Within HSE06, Bi_Ge (4-fold site) in Ge3N4 (germanium nitride) in I41/amd, tetragonal (1-in-12 replacement) (remark: doubtful) is found to have a calculated widest gap near the Fermi level of 1.075 eV, a net spin moment of the cell of 0.000 μB and a largest spin moment on one atom of 0.000 μB.
Within SG4, neutral O_i in Bi2 Ca1 O6 Zr1 in R3, rhombohedral (30 atoms/cell) is found to have a calculated widest gap near the Fermi level of 2.825 eV and a calculated gap between filled and empty levels of 2.825 eV.
Within HSE06, Cd6S5Se in C222 is found to have a calculated widest gap near the Fermi level of 1.971 eV and a calculated gap between filled and empty levels of 1.971 eV.
Cd_Al (site 1 of 2) in Al3 As2 In1 Sb2 in Cmm2, orthorhombic (1-in-12 replacement) was studied in HSE06, where its calculated widest gap near the Fermi level equals 0.999 eV and its calculated gap between filled and empty levels equals 0.000 eV.
Within r²SCANh, Mn_Cr (6-fold site) in Ag1 Cr3 O8 in P-1, triclinic (1-in-9 replacement) is found to have a calculated widest gap near the Fermi level of 1.496 eV, a calculated gap between filled and empty levels of 1.496 eV, a net spin moment of the cell of 10 μB and a largest spin moment on one atom of 3.442 μB.
Within r²SCAN+rVV10, Lu_Sr in scheelite strontium tungstate in I41/a, tetragonal (25% Lu-doped) is found to have a calculated widest gap near the Fermi level of 3.746 eV and a calculated gap between filled and empty levels of 0.048 eV.
Cl_Br in cubic CsYbBr3 (1-in-24 replacement) was studied in HSE06 (remark: doubtful: two programs disagree under PBEsol), where its calculated widest gap near the Fermi level equals 2.914 eV and its calculated gap between filled and empty levels equals 2.914 eV.
Within HSE06, BeO (beryllium oxide) in P63/m, hexagonal is found to have a calculated widest gap near the Fermi level of 8.269 eV and a calculated gap between filled and empty levels of 8.269 eV. Measurements on BeO (P63mc) find a band gap of 10.59 eV (ground-state structure, not zinc-blende; at Γ).
Within LDA, Sb_Te in Al1 Cu1 S1 Te1 in Cc, monoclinic (1-in-8 replacement) (remark: doubtful: the moment doesn't fit the electron count, so bands are partly filled on this k-mesh) is found to have a calculated widest gap near the Fermi level of 1.060 eV and a calculated gap between filled and empty levels of 0.000 eV.
Neutral Va_Ga (site 1 of 4) in ordered GaSe0.75S0.25 in Pmn21, orthorhombic (32 atoms/cell) was studied in HSE06+D3(BJ), where its calculated widest gap near the Fermi level equals 1.598 eV and its calculated gap between filled and empty levels equals 0.000 eV.
A neutral Ag interstitial in Ag2SnSiTe4 in Fmm2 (32-atom cell) was studied in PBEsol+D3, where its calculated widest gap near the Fermi level equals 0.443 eV and its calculated gap between filled and empty levels equals 0.000 eV.
As substituting for Te (next to 3 Ge) in Ge2Bi2S2Te3 in R3m (8.33% As) was studied in HSE06, where its calculated widest gap near the Fermi level equals 0.475 eV and its calculated gap between filled and empty levels equals 0.000 eV.
Neutral Va_Sn in Br1 Cs2 I3 Sn1 in Immm, orthorhombic (35 atoms/cell) was studied in HSE06, where its calculated widest gap near the Fermi level equals 2.156 eV and its largest spin moment on one atom equals 0.001 μB.
Bi_Te (site 1 of 3) in Se1 Sr6 Te5 in C2/m, monoclinic (1-in-15 replacement) was studied in DD-RSH-CAM (remark: doubtful), where its calculated widest gap near the Fermi level equals 1.188 eV.
Within LC-ωPBE, S_Se in ordered BeSe0.5Te0.5 in P-4m2, tetragonal (1-in-16 replacement) is found to have a calculated widest gap near the Fermi level of 6.884 eV and a calculated gap between filled and empty levels of 6.884 eV.
orthorhombic strontium stannate in Pnma, orthorhombic was studied in HSE06, where its calculated widest gap near the Fermi level equals 3.534 eV and its calculated gap between filled and empty levels equals 3.534 eV. In the lab, it shows a band gap of 3.9 eV (powder, 295 K, UV-Vis-NIR reflectance).